| Compound | Space group | System | Method | Remark | Result | experiment |
|---|---|---|---|---|---|---|
| triclinic HfCu$_{2}$SSe$_{2}$ | P$\bar{1}$ | neutral copper-on-hafnium antisite defect, 24-atom supercell, referenced to the pure elements | DFT (PBEsol) | - | defect formation energy 4.49 eV | - |
| orthorhombic ordered In$_{0.375}$Ga$_{0.625}$Sb | Pmm2 | - | HSE06 hybrid DFT | - | calculated maximum bandgap in the neighbourhood of the Fermi energy 0.336 eV; calculated energy of the lowest unoccupied state relative to the highest occupied state 0.336 eV | - |
| alpha-PbO2-type germanium dioxide | - | copper-for-germanium substitution, 1/8 substitution | HISS | - | calculated maximum bandgap in the neighbourhood of the Fermi energy 2.991 eV; calculated energy of the lowest unoccupied state relative to the highest occupied state 1.425 eV; net spin magnetic moment per cell 1 Bohr magnetons; maximum atom-resolved spin moment 0.563 Bohr magnetons | undoped GeO2 (rutile, P42/mnm): band gap 4.6 eV (single crystal, spectroscopic ellipsometry) |
| La2Y3 | R-3m | (11-20) surface, 7.2 Å film | HSE12 | - | workfunction 2.93 eV | - |
| cubic V$_{4}$SbSe$_{8}$ (001) | F$\bar{4}$3m | 10.2 Å thick film | r2SCAN meta-GGA | - | average nearest-neighbor distance ⟨d$_{NN}$⟩ 2.485 Å; distance between the top and bottom atomic planes of the slab 8.542 Å; shortest interatomic distance d$_{min}$ 2.343 Å | - |
| monoclinic BaMo$_{2}$O$_{6}$ (barium molybdenum oxide) | C2/m | - | r2SCAN meta-GGA | - | ΔH$_{f}$ -2.51 eV/atom | - |
| InAlAsSb | P3m1 | - | DFT-LDA | - | calculated energy of the lowest unoccupied state relative to the highest occupied state 0.000 eV | - |
| Li2CaGe | Fm-3m | neutral Ge vacancy, 64-atom cell | r2SCAN meta-GGA | - | mean outward NN displacement Δr around the defect 0.045 Å; greatest distance moved by any host atom 0.113 Å | - |
| Cu3Au-type Cu$_{3}$Pt (111) | - | 6.4 Å thick film | DFT-LDA | doubtful: it includes the strain energy of another functional's geometry | specific surface energy 1.89 J m⁻² | - |
| tetragonal InAg$_{2}$BS$_{4}$ (100) | I$\bar{4}$ | 8.3 Å thick film | HISS | - | calculated E$_{g}$^dir 2.997 eV | - |
| orthorhombic CrMn$_{2}$C (chromium manganese carbide) | Cmcm | neutral vacancy on the carbon sublattice, 24-atom supercell, referenced to the pure elements | HSE06 hybrid DFT | doubtful: it includes the strain energy of another functional's geometry | defect formation energy 0.79 eV | - |
| triclinic ordered Ga$_{0.125}$Al$_{0.875}$Sb | P1 | - | AM05 | - | calculated maximum bandgap in the neighbourhood of the Fermi energy 1.010 eV; calculated energy of the lowest unoccupied state relative to the highest occupied state 1.010 eV | - |
| triclinic intermetallic Ag$_{3}$Zn$_{4}$Al$_{4}$ (100) | P$\bar{1}$ | 14.1 Å thick film | vdW-DF-cx | - | DOS within ~0.2 eV of E$_{F}$ 0.297 states/eV per atom | - |
| triclinic Ga$_{3}$Al$_{3}$N$_{5}$P | P1 | - | r2SCAN meta-GGA | - | harmonic average of the effective mass of holes over crystal directions 0.833 m_0; median energy of optical excitations 7.278 eV; excess enthalpy over a mechanical mixture of R3 Al$_{6}$N$_{5}$P and R3 Ga$_{6}$N$_{5}$P -7.003 meV atom⁻¹ | - |
| Cu6InGa | P-6m2 | neutral In-on-Cu antisite (site 1 of 2), 24-atom cell | r2SCAN meta-GGA | - | mean outward NN displacement Δr around the defect 0.080 Å; greatest distance moved by any host atom 0.133 Å | - |
| cubic intermetallic IrIn$_{2}$ (110) | Fm$\bar{3}$m | 4.5 Å thick film | DFT (PBEsol) | - | workfunction 4.31 eV | - |